Simulation summary

Compound; Symmetry; Case; Method; Result; lab value
tetragonal Mg2BeRh5B2; No. 127; boron-site carbon (C_B), substituted fraction x = 1/8; optPBE-vdW; density of states within about 0.4 eV of the Fermi level 0.347 states/eV per atom; -
monoclinic Ge2Sb2SeTe4(010) surface; No. 8; 5.9-Å-thick slab; HSE06; theoretical smallest direct gap 1.440 eV; Ge2Sb2SeTe4 (alloy, R-3m): band gap 0.59 eV (film, FTIR reflectance and ellipsometry)